crystal, space group, expt., functional, result
NbAsP, C2/m, -, AM05, calculated band gap 0.00 eV
ZrSi, Fm-3m, ZrSi (Cmcm): volume = 17.49 Å³/atom (diffraction), PET-OMAD-S (machine-learned potential), volume 19.0 Å³/atom
Al3AgCu2, P4/mmm, -, r²SCAN, density 6.151 g/cm³; mean distance to the nearest neighbour 2.615 Å; lattice constant a 2.810 Å; lattice constant c 10.80 Å; mean distance from the Cu site to its 8 nearest neighbours 2.583 Å
PtNbS3Se, Pm, -, rVV10, volume 20.3 Å³/atom